{"compound": "KMnCl3", "space_group": "P21/m", "method": "HSE06 hybrid DFT", "remark": "not the ground state", "ΔEf [eV per atom]": -1.81, "measured": "KMnCl3 (phase not stated): formation enthalpy -223.4 kcal/mol, or -1.938 eV/atom (298 K, solution calorimetry)"}
{"compound": "HgAsP", "system": "(11-20) film, about 9 Å thick (on the ordered crystal's own axes), with N for the outermost P", "method": "HSE12s", "calculated Eg [eV]": 0.64}
{"compound": "ordered Hg0.2Zn0.8S0.4Te0.6", "space_group": "Cm", "method": "HSE06 hybrid DFT", "calculated Eg [eV]": 1.26}
{"compound": "InTlSe", "system": "(100) thin film, thickness ≈ 11 Å, indices referred to the ordered cell", "method": "DFT-LDA", "E_vac − EF [eV]": 3.86}
{"compound": "InCuGe2O6", "space_group": "R3", "system": "substitutional Pb impurity at the Cu site (PbCu), 1 of 4 replaced", "method": "r2SCAN meta-GGA", "length of lattice vector a [Å]": 5.237, "c [Å]": 13.35, "mean dopant–neighbour distance over the 3 closest atoms [Å]": 2.354, "relative change in volume per atom [%]": 4.356}
{"compound": "LaYRuCu", "space_group": "F-43m", "system": "(110) surface, 4.9 Å film", "method": "HSEsol+SOC", "electronic density of states near the Fermi level (within about 0.2 eV) [states/eV per atom]": 0.527}
{"compound": "AlTlI4", "space_group": "P21/c", "system": "neutral I vacancy (VI) (site 2 of 4), 24-atom cell, μi = μi(pure element)", "method": "HSE06 hybrid DFT", "E_form [eV]": 2.65}
{"compound": "La4PoTe3", "space_group": "Pm-3m", "system": "neutral La vacancy (next to 6 Te), 32-atom cell, from the pure elements", "method": "r2SCAN+SOC", "remark": "doubtful: it includes the strain energy of another functional's geometry", "E_form [eV]": 1.64}
{"compound": "wolframite-type nickel(II) molybdate", "space_group": "P2/c", "system": "substitutional Cd impurity at the Ni site (CdNi), 1 of 4 replaced", "method": "SCAN0", "remark": "not the ground state", "calculated largest gap near EF [eV]": 4.288, "calculated HOMO-LUMO energy gap ΔEHL [eV]": 4.288, "total spin moment per cell [μB]": 6, "maximum local spin moment [μB]": 1.781, "measured": "undoped NiMoO4 (P2/c): band gap 1.7 eV (polycrystal, 295 K, optical reflectance edge)"}
{"compound": "trirutile nickel tantalate", "system": "substitutional Re impurity at the Ni site (ReNi), 1 of 4 replaced", "method": "B3LYP", "calculated HOMO-LUMO energy gap ΔEHL [eV]": 0.000, "total spin moment per cell [μB]": 7, "maximum local spin moment [μB]": 1.730}
{"compound": "AuMg2Ba", "space_group": "Cmcm", "method": "GGA-PBEsol", "remark": "without LO-TO splitting", "highest optical phonon frequency at Γ [cm⁻¹]": 230}
{"compound": "ZnPt2ScSr(1 0 0) surface", "space_group": "I-4m2", "system": "10.4 Å thick layer", "method": "r2SCAN meta-GGA", "E_vac − EF [eV]": 3.47}
{"compound": "AuNb", "space_group": "Cmme", "method": "MS-PBEl", "electronic density of states near the Fermi level (within about 0.2 eV) [states/eV per atom]": 0.651, "Fermi velocity averaged over the Fermi surface [10⁵ m/s]": 5.106}
{"compound": "ZnNi2SrF8(0 1 0) surface", "space_group": "Cmmm", "system": "10.5 Å thick layer", "method": "HSE06 hybrid DFT", "maximum local spin moment [μB]": 1.803}
{"compound": "PdNb3S6", "space_group": "R-3", "method": "PET-OMAD-S (machine-learned potential)", "remark": "without LO-TO splitting", "highest optical phonon frequency at Γ [cm⁻¹]": 365}
{"compound": "Ni3YSi3", "space_group": "I4/mmm", "method": "r2SCAN meta-GGA", "length of lattice vector a [Å]": 3.949, "c [Å]": 24.35}
{"compound": "Pt3Rh", "space_group": "I4/mmm", "system": "substitutional Ir impurity at the Rh site (IrRh), 1 of 8 replaced", "method": "HSE06 hybrid DFT", "substitutional energy [eV]": 0.25}
{"compound": "orthorhombic PdTi martensite", "system": "substitutional Co impurity at the Pd site (CoPd), 6.25% Co-doped", "method": "GGA-PBEsol", "electronic density of states near the Fermi level (within about 0.4 eV) [states/eV per atom]": 1.155}
{"compound": "Zn6Ti(0001) surface", "space_group": "R-3m", "system": "13.8 Å thick layer", "method": "r2SCAN+rVV10", "surface energy per unit area [J/m2]": 1.39}
{"compound": "TlNa2PS4", "space_group": "I-42m", "method": "HISS+SOC", "calculated direct gap Eg,dir [eV]": 3.807}
{"compound": "MoCo3Si5", "space_group": "P3m1", "system": "(11-20) surface, 5.7 Å film", "method": "HSE06 hybrid DFT", "electronic density of states near the Fermi level (within about 0.2 eV) [states/eV per atom]": 0.362}
{"compound": "PtYSi", "space_group": "Pnma", "system": "substitutional Lu impurity at the Y site (LuY), 1 of 8 replaced", "method": "GGA-PBEsol", "electronic density of states near the Fermi level (within about 0.4 eV) [states/eV per atom]": 0.406}
{"compound": "Sc2YN3", "space_group": "Cmcm", "system": "substitutional As impurity at the N site (AsN) (next to 2 Sc and 3 Y), 1 of 18 replaced", "method": "GGA-PBEsol", "substitutional energy [eV]": 3.47}
{"compound": "Fe2Sc3Mg(1 1 0) surface", "space_group": "P4/mmm", "system": "6.6 Å thick layer", "method": "r2SCAN meta-GGA", "E_vac − EF [eV]": 3.78}
{"compound": "TiAg2F8", "space_group": "P-3m1", "method": "r2SCAN meta-GGA", "calculated Eg [eV]": 0.00}
{"compound": "silver orthosilicate", "space_group": "P42/n", "system": "substitutional Cr impurity at the Si site (CrSi), 1 of 4 replaced", "method": "PBEsol+SOC", "total spin moment per cell [μB]": 1.999, "maximum local spin moment [μB]": 1.522, "largest single-atom μ_orb (magnitude) [μB]": 0.024}
{"compound": "PdLi2Br6", "space_group": "P-31m", "system": "freestanding sheet, 4-layer slab", "method": "HSEsol", "calculated direct gap Eg,dir [eV]": 2.194}
{"compound": "ordered LaAl2Sn1.5Si0.5", "space_group": "Amm2", "method": "HSE12s+SOC", "remark": "doubtful: the cell and its end members may not have kept one structure", "mixing energy relative to LaAl2Si2 and LaAl2Sn2 in the I4/mmm structure [meV per atom]": 9.882}
{"compound": "MgV2O4", "space_group": "I41/amd", "system": "Ta substituting for Mg, 1 in 4", "method": "r2SCAN meta-GGA", "remark": "not the ground state", "electron spin polarization in an energy window around EF [%]": 96.92, "total spin moment per cell [μB]": 19, "maximum local spin moment [μB]": 1.994}
{"compound": "Pd4Nb(1 0 0) surface", "space_group": "I4/m", "system": "9.4 Å thick layer", "method": "vdW-DF3-opt2", "E_vac − EF [eV]": 4.77}
{"compound": "Ti5Ru8Al3", "space_group": "P2/m", "system": "neutral Ru vacancy (next to 6 Ru and 8 Ti), 32-atom cell", "method": "r2SCAN meta-GGA", "mean radial shift ⟨Δr⟩ of the defect's first neighbours (negative if inward) [Å]": -0.009, "greatest distance moved by any host atom [Å]": 0.028}
{"compound": "Ag2SrSeTe(11-20) surface", "space_group": "P3m1", "system": "9.0 Å thick layer", "method": "GGA-PBEsol", "ionization potential [eV]": 4.40}